Calculated properties

ordered Sn0.125Ge0.75Si0.125 [I-4, tetragonal], arsenic at the germanium position (AsGe) (site 2 of 3), 1 in 24 by HSE06 (remark: doubtful) → substitution energy E_sub 0.57 eV
AsBa2H2Mg2P [P31m, trigonal] by PBEsol → formation energy -0.85 eV/atom
Ca6NiSb2 [P-62m] by SevenNet-l3i5 (machine-learned potential) (remark: without LO-TO splitting) → maximum zone-center phonon frequency (no LO-TO splitting) 196 cm-1
As2HgK2Na2 [R-3m, rhombohedral] by HSE06 → V/N 34.0 Å³ per atom
BaInSr [F-43m, cubic] by mTASK → calculated Eg 0.00 eV
Al3FeSn2Y3 [P-62m, hexagonal] by HSE06 → density of states within about 0.2 eV of the Fermi energy 0.172 states/eV per atom
GeLaRh [C2/m, monoclinic], (001) surface, 20.7 Å film by PBEsol → E_surf 0.88 J m-2
Ga3Y [R-3m, rhombohedral], cadmium at the gallium position (CdGa) (12-fold site), 1 in 36 by r2SCAN → density of states within about 0.4 eV of the Fermi energy 0.299 states/eV per atom
Mg3VRh4 [P4/mmm] by PBEsol (remark: without LO-TO splitting) → maximum zone-center phonon frequency (no LO-TO splitting) 343 cm-1
CdSbTl [Pnma, orthorhombic], (010) surface, 7.4 Å film by SevenNet-0 (machine-learned potential) → E_surf 0.20 J m-2
Fe [R-3m, rhombohedral], (0001) surface, 7.7 Å film by SevenNet-0 (machine-learned potential) → E_surf 1.24 J m-2 [observed: Fe (δ, Im-3m): mean surface energy = 2.22 J/m² (high temperature, near melting point)]
CaGa6Ni [P4/mmm, tetragonal], neutral gallium vacancy defect (VGa) (5-fold site), 32-atom cell by LDA → density of states within about 0.4 eV of the Fermi energy 0.329 states/eV per atom
PbSe2Zn [P4/mmm, tetragonal] by PBEsol (remark: doubtful: two programs disagree under PBEsol) → reflectivity at 589 nm 55.59 %, absorption index k at 589 nm 3.343
CoTa2Ti2 [I4/mmm, tetragonal], neutral tantalum vacancy defect (VTa), 25-atom cell by BEEF-vdW → density of states within about 0.4 eV of the Fermi energy 1.106 states/eV per atom, spin polarization P close to the Fermi level -0.89 %, total spin moment ms of the cell 2.128 μB, highest spin magnetic moment among all atomic sites 0.723 μB
O3TiW [C2/m, monoclinic], (001) surface, 13.3 Å film by r2SCAN+D3(BJ) → density of states within about 0.2 eV of the Fermi energy 0.583 states/eV per atom
AlCuNi2 [I-4m2, tetragonal] by optB88-vdW → calculated Eg 0.00 eV
AgCuPd4 [P-1, triclinic] by r2SCAN → density of states within about 0.4 eV of the Fermi energy 1.168 states/eV per atom
ordered Ga0.5Al0.5As0.5Sb0.5 [P3m1, trigonal], neutral antisite aluminum on the arsenic sublattice (AlAs), 36-atom cell by LDA (remark: doubtful: the moment doesn't fit the electron count, so bands are partly filled on this k-mesh) → total spin moment ms of the cell 0.857 μB, highest spin magnetic moment among all atomic sites 0.190 μB
Ca4Ag4Te4I3Cl [Cm] by HSE06+D3(BJ) → calculated Eg 2.73 eV
cubic BaF2 [Fm-3m], (110) surface, 10.9 Å film by HSE06 → calculated lowest direct band-gap energy E_dir 7.229 eV [observed: bulk BaF2 (Fm-3m): smallest direct gap = 11.0 eV (far-UV reflectance)]
KLiMgO2 [C2/m, monoclinic] by HSE06 → calculated largest eigenvalue gap in the neighborhood of the Fermi level 5.147 eV, calculated energy gap between occupied and unoccupied states 5.147 eV
FeIr4Rh3 [C2/m, monoclinic], (010) surface, 4.0 Å film by r2SCAN (remark: doubtful) → E_surf 2.73 J m-2
Al3Ir2NiY3 [P-62m, hexagonal], (10-10) surface, 12.0 Å film by HSEsol → calculated Eg 0.00 eV
Al2Mg2Se5 [P-3m1, trigonal], zinc at the aluminum position (ZnAl), 1 in 8 by HSE06+D3(BJ) (remark: doubtful) → total spin moment ms of the cell 0.000 μB, highest spin magnetic moment among all atomic sites 0.000 μB